Calculated properties

Within MACE-MPA-0 (machine-learned potential), AgAuPbO₂ (space group C2/c) is found to have an energy of formation of -0.62 eV/atom.
ZnAlSbSe (space group R3m) was studied in WC, where its energy of formation equals -0.33 eV/atom.
Cs₂GeCl₅Br (space group I4mm) (-1.5% uniaxial deformation along [001]) was studied in HSE, where its mean electron mass equals 0.64 m_e.
Pd6SbTe2 (space group I4mm) (-0.5% biaxial strain in the (001) plane) was studied in GGA-PBEsol, where its density of states within about 0.2 eV of the Fermi level equals 0.605 states/eV per atom, its energy relative to the unstrained cell equals 0.434 meV/atom and its mean in-plane stress, positive in tension equals -0.446 GPa.
Within GGA-PBEsol, Mg2GdAg (space group I4/mmm) (at 4.5 GPa) is found to have a net moment of 0.00 μB/atom.
Within r²SCAN, InAl₅As₃P₃ (space group P3m1) is found to have an elastic constant C13 of 40.24 GPa, an elastic constant C33 of 160.6 GPa, an elastic constant C44 of 38.60 GPa, a Poisson's ratio (Hill average) of 0.263, a Vickers hardness (empirical estimate) of 6.733 GPa and a longitudinal speed of sound in a polycrystal of 6.303 km/s.
Au₂Al₃Zn (space group Pn3̄m) was studied in MACE-MPA-0 (machine-learned potential), where its energy of formation equals -0.36 eV/atom.
ZrCoNiZn (space group F222) was studied in MS0, where its density of states within about 0.2 eV of the Fermi level equals 0.500 states/eV per atom and its mean Fermi velocity equals 3.885 10⁵ m/s.
HfFe₆Ge₆ (space group P6/mmm) (ε_biax = -2.4% in the (101̄0) plane) was studied in GGA-PBEsol, where its volume equals 12.7 Å³/atom. Measurements on unstrained HfFe6Ge6 (P6/mmm) find a volume of 13.48 Å³/atom (diffraction).
Within GGA-PBEsol, Mg₅TeSe₄ (space group Immm) (ε_biax = +1% in the (100) plane) is found to have a hole mass (harmonic mean over directions) of 0.410 m_e, an energy relative to the unstrained cell of 1.644 meV/atom and a mean in-plane stress, positive in tension of 1.264 GPa.
CsSnBr3 (space group P4/mbm) was studied in rev-vdW-DF2, where its computed band gap equals 0.63 eV.
L12 TaRh₃ was studied in HSE, where its volume equals 14.2 Å³/atom. As measured, it has a volume of 14.38 Å³/atom (diffraction).
PdHF₆ (space group C2/m) (ε_biax = -1.5% in the (001) plane) was studied in optB88-vdW, where its volume equals 11.3 Å³/atom.
Within rev-vdW-DF2, SnGeSe₂ (space group Pm) (-0.75% uniaxial deformation along [010]) is found to have a volume of 25.5 Å³/atom.
Zn₃Ga₂Se₆ (space group R3) was studied in r²SCAN, where its computed band gap equals 1.70 eV.
SrCaMg₄Cu₄ (space group P1̄) was studied in PET-OMat-S (machine-learned potential), where its bulk modulus equals 40 GPa.
Ru₄Si₃Ge (space group R3) (-1.2% uniaxial deformation along [11̄00]) was studied in MACE-MPA-0 (machine-learned potential), where its energy relative to the unstrained cell equals 1.724 meV/atom and its uniaxial stress, positive in tension equals -3.467 GPa.
Within MACE-MPA-0 (machine-learned potential), W₆PtNi (space group P4/mmm) is found to have a lowest optical phonon at the zone centre (negative if imaginary) of 65.27 cm⁻¹.
CaPdSi₂Ge (space group I4mm) (lattice fixed to that of CaPdGa₂Ge) was studied in HSE, where its density of states within about 0.2 eV of the Fermi level equals 0.197 states/eV per atom.
Ti₂PtSe₆ (space group C2/m) (at a pressure of 1.5 GPa) was studied in HSE06+D3(BJ), where its density of states within about 0.2 eV of the Fermi level equals 0.043 states/eV per atom.
BaSe₂O (space group P4̄2₁m) was studied in HSE, where its density equals 4.887 g/cm³, its mean distance to the nearest neighbour equals 2.218 Å, its lattice constant a equals 6.915 Å, its lattice constant c equals 4.424 Å and its mean distance from the O site to its 2 nearest neighbours equals 1.860 Å.
NbCo₄Al₃ (space group I4/mmm) was studied in GGA-PBEsol, where its density of states within about 0.2 eV of the Fermi level equals 0.415 states/eV per atom, its spin polarisation near the Fermi level equals 46.72 % and its largest spin moment on one atom equals 0.569 μB.
Within HSE, Ag2In2STe3 (space group C2) (at 1.5 GPa) is found to have a volume of 30.6 Å³/atom.
Within HSE, Ga5AlB2N8 (space group P3m1) (at 6 GPa) is found to have a mean electron mass of 0.35 m_e.
Within rev-vdW-DF2, PbO (space group P6₃mc) is found to have an elastic constant C33 of 25.96 GPa, an elastic constant C44 of 8.00 GPa and a Poisson's ratio (Hill average) of 0.416.
Within PBEsol+D3(BJ), L12 TiPt3 (space group Pm-3m) (-3% uniaxial strain along [110]) is found to have a volume of 14.2 Å³/atom. Measurements on unstrained TiPt3 (Pm-3m) find a volume of 14.80 Å³/atom (diffraction).
Within MACE-MPA-0+D3(BJ) (machine-learned potential), SrCaSb₄O₈ (space group Cm) is found to have a shear modulus (Hill average) of 13.87 GPa, a Young's modulus (Hill average) of 36.83 GPa and a Poisson's ratio (Hill average) of 0.328.
MnFeSi₂ (space group P4/mmm) was studied in PET-OMat-S (machine-learned potential), where its volume equals 10.7 Å³/atom.
C6H12AgN2O8 (space group P-1) (at 2 GPa) was studied in r²SCAN+D3(BJ), where its longest distance from H to its first shell of neighbours equals 1.091 Å and its change in volume equals -8.540 %.
LaHgSbS (space group R3̄m) (-3.6% biaxial (0001) strain at constant perpendicular cell length) was studied in r²SCAN+D3(BJ), where its computed smallest direct gap equals 0.157 eV.
Ba₂AgAu₄Sb₃ (space group P4̄m2) (+0.75% uniaxial deformation along [110]) was studied in HSE, where its computed band gap equals 0.00 eV.
Within r²SCAN-L, Cu2CdSnS3Se (space group Cm) (Cm order with 50% unlike pairs) (remark: doubtful: it includes the strain energy of another functional's geometry) is found to have an energy relative to the Cm order with 67% unlike pairs of 73.69 meV/atom.